We ran PBE0@PBE on a (11-20) slab of trigonal GaAlB2N4 (P3m1) (t_film = 5.7 Å) and found that its calculated E_gap is 4.1 eV. We ran PBE on a (010) slab of orthorhombic ScCoSi (Pnma) (t_film = 6.0 Å) and found that its calculated E_gap is 0.0 eV. When a (11-20) slab of hexagonal AlB2 (P6/mmm) (t_film = 9.0 Å) is calculated with LDA, the calculated E_gap is 0.0 eV. When monoclinic SiGeO4 (P2_1) is calculated with LDA, the calculated E_gap is 4.1 eV. When tetragonal TlGaTe2 (I4/mcm) is calculated with LDA (remark: doubtful: the gap is so narrow that the bands may be crossed or inverted), the calculated E_gap is 0.0 eV. In experiments on TlGaTe2 (I4/mcm), the band gap is 1.2 eV (indirect). We ran optB88-vdW on the (100) surface of SrPd2As2 (I4/mmm) (4.4 Å film) and found that its calculated E_gap is 0.0 eV. In experiments on bulk SrPd2As2 (ThCr2Si2 type, collapsed tetragonal, I4/mmm), the band gap is 0 eV (a metal, no gap). When D0a MoNi3 is calculated with LDA, the calculated E_gap is 0.0 eV. When orthorhombic Al2Cu (Cmcm) is calculated with PBE+D3, the calculated E_gap is 0.0 eV. When Al2Cu (Al2Cu type, I4/mcm) is measured, the band gap is 0 eV (a metal, no gap). When the (100) surface of Sc3RuC4 (Immm) (8.2 Å film) is calculated with LDA, the calculated E_gap is 0.0 eV. When a (110) slab of antifluorite Mg2Sn (Fm-3m) (t_film = 9.5 Å) is calculated with r²SCAN, the calculated E_gap is 0.5 eV. Experimentally, bulk Mg2Sn (antifluorite, Fm-3m) has a band gap of 0.21 eV (298 K). When rhombohedral PtPd2Bi3 (R-3c) is calculated with AM05, the calculated E_gap is 0.0 eV. When zinc-blende SiGe (F-43m) is calculated with RPBE, the calculated E_gap is 0.6 eV. When Si0.5Ge0.5 (alloy, amorphous) is measured, the optical gap is 1.45 eV (film, hydrogenated a-Si,Ge:H, about 50 at.% Ge, glow discharge, Tauc plot). When the (010) surface of Ca2SnGe (Amm2) (9.4 Å film) is calculated with PBE, the calculated E_gap is 0.0 eV. When a two-dimensional structure of CdCl2-type CoCl2 (R-3m) (4 layers thick) is calculated with HSE06, the calculated E_gap is 4.2 eV. Experiment gives CoCl2 (R-3m) a band gap of 3.9 eV (film, 1 layer, scanning tunnelling spectroscopy at low temperature). We ran PBE on triclinic MnReS4 (P-1) and found that its calculated E_gap is 0.7 eV. We ran r²SCAN on hexagonal MgAl3 (P6_3/mmc) and found that its calculated E_gap is 0.0 eV. We ran GW (G0W0 from PBE) on CuAu-type InGaP2 and found that its calculated E_gap is 1.3 eV. As measured, InGaP2 (phase not stated) has a band gap of 1.8 eV. We ran HSE06@PBE on antifluorite Li2Se (Fm-3m) and found that its calculated E_gap is 3.8 eV. We ran WC on NaPH6 (R-3m) and found that its calculated E_gap is 0.3 eV. We ran HSE06@PBE on a (100) slab of monoclinic Mg2Cd2HgTeSe4 (C2) (t_film = 9.7 Å) and found that its calculated E_gap is 1.9 eV. When the (010) surface of TaNbSb2 (Imm2) (9.3 Å film) is calculated with HSE06, the calculated E_gap is 0.0 eV. We ran PBE on a two-dimensional structure of monoclinic WMoO4 (Cm) (2 layers thick) and found that its calculated E_gap is 1.0 eV. When BN (F-43m) is calculated with HSE06@PBE, the calculated E_gap is 5.9 eV. Experimentally, it has a band gap of 6.0 eV (cubic). When orthorhombic MgZnO2 (Pmc2_1) is calculated with LDA, the calculated E_gap is 1.8 eV. Measurements on Mg0.5Zn0.5O (alloy) find a band gap of 4.5 eV (film).